| Compound | Symmetry | Functional | Remark | Result | lab value |
|---|---|---|---|---|---|
| orthorhombic dicalcium silicide | - | DFT (r2SCAN) | - | total magnetic moment per atom 0.00 Bohr magnetons per atom | - |
| Mo2 V7 W2(51-1) surface | C2/m, no. 12 | DFT (r2SCAN) | - | vacuum work function 4.75 eV | - |
| Mg1 N1 Ti3 | Pm-3m, no. 221 | DFT (r2SCAN) | - | heat of formation -0.78 eV/atom | - |
| As2 Pd2 Sr1 | I4/mmm, no. 139 | the RPA on formation and cohesion (on r²SCAN's orbitals) | - | atomisation energy per atom within the random phase approximation (RPA) 3.67 eV/atom | - |
| As2 Se2 Te1 | C2/m, no. 12 | G0W0 with spin-orbit coupling | - | calculated Eg 0.73 eV | As2 Se2 Te1 (amorphous): optical gap = 1.01 eV (optical absorption edge) |
| Ag1 In1 Mg2 Te4 | I-42m, no. 121 | r²SCAN+rVV10 | - | bulk modulus 41 GPa | - |
| delafossite copper(I) ferrite | R-3m, no. 166 | r²SCAN+U+rVV10 | - | bulk modulus 163 GPa | bulk modulus = 156 GPa (3-layer polytype, powder, high-pressure XRD to 10 GPa) |
| Li1 Se2 Sn1(001) surface | Cm, no. 8 | r²SCAN+rVV10 | - | surface energy 0.49 J/m² | - |
| L10 MgIn | - | the RPA on formation and cohesion (on r²SCAN's orbitals) | from fcc In | RPA formation energy -0.104 eV/atom | - |
| As2 S1 Se2(20-1) surface | C2/m, no. 12 | r²SCAN+rVV10 | - | surface energy 0.32 J/m² | - |
| Ag4 Al7 Ca3 | C2/m, no. 12 | DFT (r2SCAN) | - | total magnetic moment per atom 0.00 Bohr magnetons per atom | - |
| antimony selenide iodide (SbSeI) | Pnma, no. 62 | hybrid DFT (HSE06) | - | calculated smallest direct band-gap energy Eg,dir 2.05 eV | - |